DFT-LDA gives BaCoO₂ [P3₁21] a length of lattice vector a of 5.619 angstrom, a c-axis lattice parameter of 6.647 angstrom, a ρ of 6.255 g/cc, an average nearest-neighbor distance ⟨d_NN⟩ of 2.038 angstrom and a mean interatomic distance between barium and its 14 nearest neighbouring atoms of 3.003 angstrom. In experiments on it, a = 5.85, c = 6.73 Å (diffraction).
PET-OMat-S (machine-learned potential) gives a Sb atom occupying a Te lattice site (Sb_Te) (next to 3 Cd and 1 Mn) in Cd₃MnTe₄ [Pmm2] (substituted fraction x = 1/16) a substitution energy E_sub of 1.3 eV.
DFT (PBEsol) predicts that the (100) surface of Pt2GeSi [Pmn21] (5.5 Å film) has a work function φ of 4.7 eV.
DFT-LDA predicts that wurtzite CdS [P6₃mc] has a theoretical band gap E_g of 0.9 eV. Experimentally, it has a band gap of 2.42 eV (hexagonal).
r2SCAN meta-GGA predicts that a rutile VO₂(1 0 0) slab (4.5 Å thick film) has an average nearest-neighbor distance ⟨d_NN⟩ of 1.797 angstrom, an extent of the slab's atomic coordinates along the surface normal of 4.142 angstrom and a shortest interatomic distance of 1.793 angstrom.
PBE+D3(BJ) predicts that a Ta atom occupying a Nb lattice site (Ta_Nb) in NbWS₄ [R3m] (substituted fraction x = 1/4) has an average DOS within approximately ±0.4 eV of the Fermi level of 0.347 states/eV per atom.
DFT (PBE) gives a neutral W vacancy (14-fold site) in NbW2Mo2 [I4mm] (25-atom cell, from the pure elements) an E_form of 3.4 eV.
SevenNet-0 (machine-learned potential) gives ordered Sn₀.₂₅Ge₀.₇₅O₂ [P2/m] an atomic volume of 10 A^3/atom.